When Mn2Ir5CuSi2 (Pbam) is calculated with PBE, the energy of formation is -0.22 eV/atom.
When PbSrHfSnO₆ (Pmmm, orthorhombic) is calculated with HSE06@PBE, the calculated band gap is 4.63 eV.
When Ge₃N₂P₂ (P2₁/m, monoclinic) is calculated with PBEsol, the calculated band gap is 0.16 eV.
We ran PBEsol on heazlewoodite-type Ni₃Se₂ (-0.5% biaxial strain in the (0001) plane) (remark: without LO-TO splitting) and found that its top optical phonon is 290 cm-1.
We ran PET-OMAD-S (machine-learned potential) on HfN (Fm-3m) (on the lattice of InN) and found that its bulk modulus is 165 GPa. Experimentally, unstrained HfN (Fm-3m) has a bulk modulus of 260 GPa.
When AlB5N5P (P3m1) (at 4 GPa) is calculated with PBE+D3(BJ), the change in volume is -8.389 %.
When cadmium tin sulfide (Cd₂SnS₃) (P3̄m1, trigonal) is calculated with PBEsol, the volume is 21.0 Å³/atom.
When SrCaSn2O6 (Pmma) (Pmma order with 33% unlike pairs) is calculated with r²SCAN, the energy relative to the Imm2 order is 2.875 meV/atom.
We ran r²SCAN on AuCu₃Sn₄ intermetallic (C2/m, monoclinic) and found that its density of states within about 0.2 eV of the Fermi level is 0.317 states/eV per atom.
We ran PBEsol on WTeO₆ (Pmma, orthorhombic) and found that its volume is 13.6 Å³/atom.
We ran PBE on A15 Cr₃Si and found that its density of states within about 0.2 eV of the Fermi level is 0.712 states/eV per atom.
We ran TPSS on AgAu₂ intermetallic (Immm, orthorhombic) (-3% biaxial strain in the (001) plane) and found that its density of states within about 0.2 eV of the Fermi level is 0.274 states/eV per atom and its mean Fermi velocity is 11.97 10⁵ m/s.
We ran PET-MAD-S 1.6+D3(BJ) (machine-learned potential) on HfNF (F4̄3m, cubic) and found that its longitudinal speed of sound in a polycrystal is 5.696 km/s, its transverse speed of sound in a polycrystal is 2.756 km/s and its elastic Debye temperature is 411.9 K.
When In2Au3Sb5 (R3m) is calculated with revTPSS (remark: doubtful: it includes the strain energy of another functional's geometry), the energy of formation is 0.20 eV/atom.
We ran r²SCAN on Sr2RuNbO6 (P4/mmm) and found that its density of states within about 0.2 eV of the Fermi level is 0.192 states/eV per atom, its spin polarisation near the Fermi level is -77.93 % and its largest spin moment on one atom is 0.925 μB.
We ran PBE on iron cobalt boride (FeCoB₂) (Amm2, orthorhombic) and found that its volume is 7.9 Å³/atom.
We ran PW91 on L12 TaCo₃ (+3% biaxial strain in the (111) plane) and found that its density of states within about 0.2 eV of the Fermi level is 1.003 states/eV per atom and its mean Fermi velocity is 2.450 10⁵ m/s.
When chromium niobium oxide (CrNbO₄) (I4̄m2, tetragonal) is calculated with vdW-DF-C09, the energy of formation is -2.49 eV/atom.
We ran PET-OMat-S (machine-learned potential) on HfTaGeO₆ (Imm2, orthorhombic) and found that its volume is 10.5 Å³/atom.
We ran PW91+SOC on beta-TiPt and found that its density of states within about 0.2 eV of the Fermi level is 1.483 states/eV per atom and its mean Fermi velocity is 3.441 10⁵ m/s.
When TiCoSi (P-62m) (+1% biaxial strain in the (0001) plane) is calculated with PBE, the lattice constant a is 6.084 Å, the lattice constant c is 3.679 Å, the density is 5.698 g/cm³, the mean distance to the nearest neighbour is 2.427 Å, the shortest distance from Si to its first shell of neighbours is 2.350 Å and the longest distance from Si to its first shell of neighbours is 2.622 Å.
When InSn intermetallic (P6₃/mmc, hexagonal) is calculated with r²SCAN, the density of states within about 0.2 eV of the Fermi level is 0.493 states/eV per atom and the mean Fermi velocity is 10.62 10⁵ m/s.
When lead hafnium tin oxide (Pb₂HfSnO₆) (P4mm, tetragonal) is calculated with r2SCAN0, the calculated band gap is 4.54 eV.
We ran PBE on copper indium aluminum oxide (Cu₂InAlO₄) (C2/m, monoclinic) (+0.5% uniaxial strain along [100]) and found that its volume is 12.4 Å³/atom.
We ran PBE on sodium iron arsenide (NaFe₂As₂) (I4/mmm, tetragonal) and found that its volume is 17.9 Å³/atom.
When ordered Mo₀.₇₅W₀.₂₅S₂ (Imm2, orthorhombic) (+1% biaxial strain in the (010) plane) is calculated with GFN1-xTB (tight binding) (remark: doubtful: it relaxed to a cell whose proportions differ from the given one's by over 8%), the energy relative to the unstrained cell is 2.179 meV/atom and the mean in-plane stress, positive in tension is 1.948 GPa.
We ran PET-MAD-S 1.6 (machine-learned potential) on GeSi2O6 (C2) (+1.5% shear strain between [100] and [010]) and found that its energy relative to the unstrained cell is 0.298 meV/atom and its shear stress is 0.461 GPa.
When strontium cobalt iron oxide (Sr₃CoFe₂O₆) (P4/mmm, tetragonal) is calculated with PBEsol, the density of states within about 0.4 eV of the Fermi level is 0.529 states/eV per atom, the spin polarisation near the Fermi level is -66.33 % and the largest spin moment on one atom is 2.482 μB.
We ran r²SCAN on GeGa₂Te₄ (I4̄m2, tetragonal) and found that its calculated band gap is 0.00 eV.
When a free-standing 2D crystal of manganese iodide (MnI₂) is calculated with HSE06, the calculated band gap is 3.34 eV.
We ran PBE on InPS3 (Immm) and found that its density is 3.069 g/cm³, its mean distance to the nearest neighbour is 2.288 Å, its lattice constant a is 7.128 Å, its lattice constant c is 9.061 Å and its mean distance from the In site to its 4 nearest neighbours is 3.291 Å.
When tin arsenide (Sn₃As₄) (P4̄3m, cubic) is calculated with PBE, the density is 5.391 g/cm³, the mean distance to the nearest neighbour is 2.686 Å, the lattice constant a is 5.867 Å and the mean distance from the Sn site to its 4 nearest neighbours is 2.686 Å.